DFT results

With r2SCAN+SOC, we obtain for tetragonal Fr2LuAgI5Br (I4mm) a calculated band gap of 2.51 eV.
With AM05, we obtain for α-Ti (P63/mmc) (+2.4% biaxial strain in the (10-10) plane, other dimensions held) a density of states within about 0.2 eV of the Fermi level of 1.206 states/eV per atom, a mean Fermi velocity of 2.576 10⁵ m/s, an energy relative to the unstrained cell of 13.73 meV/atom and a mean in-plane stress, positive in tension of 5.921 GPa.
Calculations on Nb3Se2Te4 (P3m1) (at 2 GPa) with HSE06 yield a calculated band gap of 0.00 eV.
Calculations on monoclinic Li4HfPtO6 (C2) with HSE06 yield a formation energy of -2.17 eV/atom.
Calculations on Ce2N2Se (P-3m1) with GGA-PBEsol yield a lowest optical phonon at the zone centre (negative if imaginary) of 121.0 cm⁻¹.
Calculations on tetragonal CoPd3 (I4/mmm) with HSE06 yield a volume of 14.7 Å³/atom.
With mTASK, we obtain for orthorhombic HRhSe2 (Pmn21) (remark: doubtful) an electron effective mass of 0.20 m_e.
Calculations on tetragonal Pd5CdAs (P4/mmm) (keeping the Pd5InAs lattice) with rVV10 yield a density of states within about 0.2 eV of the Fermi level of 0.367 states/eV per atom.
With GGA-PBEsol, we obtain for orthorhombic ZnSiO3 (Amm2) (remark: without LO-TO splitting) a highest zone-center phonon of 976 cm-1.
Calculations on monoclinic Sn2Ge3S2Te3 (Cm) (-0.5% uniaxial deformation along [100]) with HSE06 yield a calculated smallest direct gap of 0.804 eV, an energy relative to the unstrained cell of 0.054 meV/atom and a uniaxial stress, positive in tension of -0.145 GPa.
Calculations on MnSiO3 (R-3) with optB88-vdW yield a calculated band gap of 2.14 eV.
Calculations on monoclinic ScInSe2O6F2 (Pm) with r2SCAN+D3(BJ)-ATM (remark: doubtful: it includes the strain energy of another functional's geometry) yield a formation energy of -2.03 eV/atom.
With GGA-PBEsol, we obtain for orthorhombic TiTa3Si2 (Fmm2) a density of states within about 0.2 eV of the Fermi level of 0.610 states/eV per atom, a shear modulus (Hill average) of 130.4 GPa, a Young's modulus (Hill average) of 323.6 GPa, a resistivity times mean free path, ρλ (mean over directions) of 14.00 10⁻¹⁶ Ω m², a Poisson's ratio (Hill average) of 0.241 and a longitudinal speed of sound in a polycrystal of 5.775 km/s.
With r2SCAN+SOC, we obtain for ZnV4GaC2 (P-6m2) a volume of 11.8 Å³/atom.
Experimentally, BaCl2 (Fm-3m) has a volume of 32.95 Å³/atom (diffraction). Calculations on BaCl2 (P-62m) with r²SCAN yield a volume of 29.4 Å³/atom.
Calculations on rhombohedral NaSc2BiO6 (R3) (at a pressure of 8 GPa) with PET-MAD-S 1.6 (machine-learned potential) yield a volume of 12.0 Å³/atom.
Calculations on W2Mo2Te5Se3 (Pm) with LDA (remark: doubtful: it includes the strain energy of another functional's geometry) yield a formation energy of -0.35 eV/atom.
Calculations on Ca2Au3Si (R-3m) (on the lattice of Ca2Pd3Si) with HSE06 yield a lowest optical phonon at the zone centre (negative if imaginary) of 50.47 cm⁻¹.
With SCAN, we obtain for orthorhombic CsNaTiO3 (Cmcm) (remark: doubtful: it includes the strain energy of another functional's geometry) a formation energy of -2.70 eV/atom.
Calculations on SrCa2Mg6N6 (P-31m) with M06 yield a calculated band gap of 3.85 eV.
With rev-vdW-DF2+SOC, we obtain for Mn3Te4 (R-3m) a calculated band gap of 0.00 eV.
Calculations on monoclinic Ga2Hf2O7 (C2/m) with SCAN yield a hole mass (harmonic mean over directions) of 1.746 m_e.
Calculations on tetragonal Ba2Cu2CoO2Se2 (I4/mmm) with r²SCAN (remark: doubtful) yield a volume of 18.4 Å³/atom.
With PET-MAD-S 1.6 (machine-learned potential), we obtain for rhombohedral KCa2InI6 (R3) (remark: without LO-TO splitting) a highest zone-center phonon of 180 cm-1.
With MACE-MPA-0 (machine-learned potential), we obtain for CaZnO2 (P3121) a bulk modulus of 97 GPa.
With HISS, we obtain for InGa3P2As2 (P3m1) a calculated smallest direct gap of 1.225 eV.
With HSEsol, we obtain for hexagonal Sn2CGe (P63mc) a density of states within about 0.2 eV of the Fermi level of 0.125 states/eV per atom.
Calculations on tetragonal ScPt8 (I4/mmm) with GGA-PBEsol (remark: without LO-TO splitting) yield a highest zone-center phonon of 265 cm-1.
Calculations on trigonal HfTiSi2C4 (P3m1) with r2SCAN+D3(BJ) yield a static dielectric constant of 16.4.
Calculations on Sc2AsTe (P63/mmc) (-2% biaxial strain in the (0001) plane) with PET-OMat-S (machine-learned potential) (remark: without LO-TO splitting) yield a highest zone-center phonon of 253 cm-1.
Calculations on triclinic Ge3Se5O (P1) with HSE06 yield a formation energy of -0.40 eV/atom.
Calculations on rhombohedral Ti2InS (R3m) with BEEF-vdW yield a formation energy of -0.74 eV/atom.